First-principles data

Within PBE+U, Na6Mn7O14 [R-3, No. 148] is found to have a total magnetic moment per atom of 1.00 μB/atom.
As measured, LaCoO3 (phase not stated) has a saturation moment per atom of 0.14 μB (film, 10 K, epitaxially strained on LSAT(111)). cubic lanthanum cobaltate was studied in rSCAN (remark: doubtful), where its total magnetic moment per atom equals 0.32 μB/atom.
Within GGA-PBEsol, Sr2Mn2ZnBi3 [I4mm, No. 107] is found to have a total magnetic moment per atom of 0.88 μB/atom.
Experiment gives unstrained LiNi0.5Mn1.5O4 (cation-ordered cubic spinel, P4332) a saturation moment per atom of 0.4571 μB (powder, 2 K, VSM magnetization isotherm). Li2NiMn3O8 [R-3m, No. 166] ((0001) in-plane biaxial strain of -0.5%) was studied in HSE (remark: not the ground state), where its total magnetic moment per atom equals 0.79 μB/atom.
Within revPBE, MnPdAgIn [F-43m, No. 216] is found to have a total magnetic moment per atom of 1.06 μB/atom.
Fe3Co4Ni2Si3 [P-3m1, No. 164] ((0001) in-plane biaxial strain of -1%) was studied in GGA-PBE, where its total magnetic moment per atom equals 1.10 μB/atom.
K2Ti7V2O19 [C2/m, No. 12] was studied in r²SCAN, where its total magnetic moment per atom equals 0.07 μB/atom.
FeCoCu [P3m1, No. 156] was studied in GGA-PBE, where its total magnetic moment per atom equals 1.18 μB/atom.
PdNi2 [P-3m1, No. 164] (under uniaxial strain of -1% in the [0001] direction) was studied in GGA-PBEsol (remark: doubtful: the run may have ended in a false, metastable or unconverged electronic or spin state), where its total magnetic moment per atom equals 0.00 μB/atom.
In the lab, CoPd (alloy, Fm-3m) shows a saturation moment per atom of 1.165 μB (magnetic induction). Within RPBE, CoPd [R-3m, No. 166] is found to have a total magnetic moment per atom of 1.07 μB/atom.
Within GGA-PBE, CoAuIn2 [Cmmm, No. 65] ((100) in-plane biaxial strain of +2%) (remark: doubtful) is found to have a total magnetic moment per atom of 0.29 μB/atom.
Within PBE+U, MgFeGeO4 [Pnma, No. 62] is found to have a total magnetic moment per atom of 0.00 μB/atom.
In the lab, Fe3Si (Fm-3m) shows a saturation moment per atom of 1.15 μB (D0_3, polycrystal, 300 K, MPMS magnetometry). Within GGA-PBEsol, D03 triiron silicide is found to have a total magnetic moment per atom of 1.20 μB/atom.
Within GGA-PBE, V2FeAu [P4/mmm, No. 123] is found to have a total magnetic moment per atom of 0.14 μB/atom.
Within GGA-PBE, Co10B4CTe [I422, No. 97] ((001) in-plane biaxial strain of -2%) is found to have a total magnetic moment per atom of 0.19 μB/atom.
Fe3Co2Ni [Cmmm, No. 65] ((001) in-plane biaxial strain of +3%) was studied in GGA-PBE, where its total magnetic moment per atom equals 2.07 μB/atom.
FeCo2CSn [P4/mmm, No. 123] ((001) in-plane biaxial strain of +1.5%) was studied in GGA-PBE (remark: doubtful), where its total magnetic moment per atom equals 0.53 μB/atom.
Fe2Co4InSi [R-3m, No. 166] (biaxially strained by +3% in the (0001) plane, cell otherwise fixed) was studied in GGA-PBE, where its total magnetic moment per atom equals 1.37 μB/atom.
Within HSE, trimanganese tellurate (Mn3TeO6) [R-3, No. 148] ((11-20) in-plane biaxial strain of -2.25%) (remark: not the ground state) is found to have a total magnetic moment per atom of 1.50 μB/atom.
MnFeNiO4 [Imma, No. 74] was studied in vdW-DF2, where its total magnetic moment per atom equals 0.14 μB/atom.
MgCu3O4 [P-43m, No. 215] was studied in vdW-DF2, where its total magnetic moment per atom equals 0.00 μB/atom.
Sc5Cr2B2C5 [Cmmm] was studied in GGA-PBE, where its total magnetic moment per atom equals 0.00 μB/atom.
Cs2Cr2Sb2O7 [C2/m, No. 12] was studied in r²SCAN, where its total magnetic moment per atom equals 0.00 μB/atom.
Within GGA-PBE, SrBaRu2O6 [Fm-3m, No. 225] (at a pressure of 2 GPa) is found to have a total magnetic moment per atom of 0.35 μB/atom.
FePS3 [C2/m] (-2.4% biaxial strain in the (001) plane) was studied in HSE (remark: not the ground state), where its total magnetic moment per atom equals 0.00 μB/atom.
Within PW91, VMnNi6 [Pmm2, No. 25] (shear strain of +4.5% between the [010] and [100] directions) is found to have a total magnetic moment per atom of 0.46 μB/atom.
Eu3Pt4In4 [I-43m, No. 217] was studied in GGA-PBE, where its total magnetic moment per atom equals 1.90 μB/atom.
Within HSE, PrBiTe2Cl2 [P4mm] is found to have a total magnetic moment per atom of 0.33 μB/atom.
In experiments on Pd3Fe (Pm-3m), the saturation moment per atom is 1.1 μB (Cu3Au type, atomically ordered, low temperature). Within BLYP, L12 Pd3Fe [Pm-3m] is found to have a total magnetic moment per atom of 1.08 μB/atom.
Within r²SCAN, K2Ni3SnF12 [R-3m, No. 166] is found to have a total magnetic moment per atom of 0.11 μB/atom.
Within r²SCAN, Mn2TiSnO6 [R3, No. 146] is found to have a total magnetic moment per atom of 0.00 μB/atom.
Within GGA-PBEsol, Fe2IrGa [Fm-3m, No. 225] is found to have a total magnetic moment per atom of 1.28 μB/atom.